wolframite-type GaTaO4 (P2/c): calculated and measured properties

Band gap. Calculations give 3.51 eV with PBEsol, 4.29 eV with LAK, 3.56 eV with vdW-DF-cx, 5.17 eV with HSE06, 6.01 eV with evGW@r2SCAN, 5.39 eV with GW (G0W0@r2SCAN), 3.45 eV with PBE, 5.08 eV with mBJ, 4.09 eV with r²SCAN, 3.43 eV with LDA, 5.81 eV with GW (G0W0@HSE06), 3.57 eV with optB86b-vdW, 6.06 eV with HISS+SOC and 5.28 eV with HSE06@PBE. Experiment gives 4.61 eV (powder, diffuse reflectance).